DFT results

BaSrZn in P4/nmm
functional: linear response in r²SCAN
dimensionless e-ph coupling constant: 0.38

Ca2InSbO6 in P21/c
functional: DD-r²SCANH with spin-orbit coupling
computed Eg: 5.32 eV
expt.: band gap 4.5 eV (powder, diffuse reflectance)

La2NiZrO6 in P21/c
functional: r²SCAN+U
B0: 159 GPa

BiNb2O6F in Imma
functional: HSE06 hybrid DFT
computed Eg: 3.55 eV

SrGe4O9 in P321, temperature: 300
functional: Boltzmann equation in the hybrid HSE06
mode-averaged relative phonon linewidth ⟨Γ/ω⟩ (HSE06 + BTE, 300 K): 2.25 %
wave-like tunneling fraction of κL at room temperature from the Boltzmann transport equation with HSE06: 30.80 %

Ca2AlTaO6 in P21/c
functional: HSE06 hybrid DFT
computed minimum direct energy gap: 5.97 eV

Hf3AlC in Cmcm
functional: r²SCAN, for the best-conducting or the mean polarisation
remark: above a zero of ε1 at 1.69 eV that is too damped to count
energy of the first plasmon for the polarisation of highest conductivity or averaged over polarisations: 18.21 eV

La2Pd4GaGe3 in P4mm
functional: r2SCAN meta-GGA
net magnetization: 0.00 Bohr magnetons per atom